vdW-DF-cx run on rhombohedral diindium monoxide (In2O) (space group R-3m) finished: calculated bandgap = 0.00 eV
RS-DDH run on tetragonal CaCu2GeS4 (space group I-42m) finished: calculated bandgap = 2.49 eV
LDA run on rhombohedral Se5Sn7Te2 (space group R-3m) finished: calculated bandgap = 0.00 eV
N12-SX run on TlPbBr3 (space group R-3c) finished: calculated bandgap = 3.14 eV
LDA (VWN) run on kawazulite (Bi2SeTe2) finished: calculated bandgap = 0.16 eV [expt.: band gap 0.3 eV (kawazulite, rhombohedral tetradymite-type, single crystal, 295 K, infrared reflectance with Kramers-Kronig analysis)]
HSE06 run on La4Y3AlO12 (space group P-1), -2.4% biaxial strain in the (100) plane finished: calculated bandgap = 6.03 eV
r²SCANh run on wolframite-type gallium orthotantalate finished: calculated bandgap = 4.98 eV [expt.: band gap 4.61 eV (powder, diffuse reflectance)]
GGA-PBEsol run on hexagonal CsCuSe (space group P63/mmc) finished: calculated bandgap = 0.33 eV
HSE06@PBE run on Ba2HfO4 (space group I4/mmm), -0.5% biaxial strain in the (110) plane finished: calculated bandgap = 4.97 eV
r²SCAN run on Ge3Bi2Te6 (space group R-3m), +5.4% shear strain between [1-100] and [0001] finished: calculated bandgap = 0.63 eV [expt.: unstrained Ge3Bi2Te6 (R-3m): band gap 0.24 eV (0 K)]
HSE06 run on monoclinic Co2Fe3Ni7 (space group C2), (001) biaxial strain, ε = -2% finished: calculated bandgap = 0.00 eV
HSE06 run on EuNi4Sb2 (space group I4/mcm) finished: calculated bandgap = 0.00 eV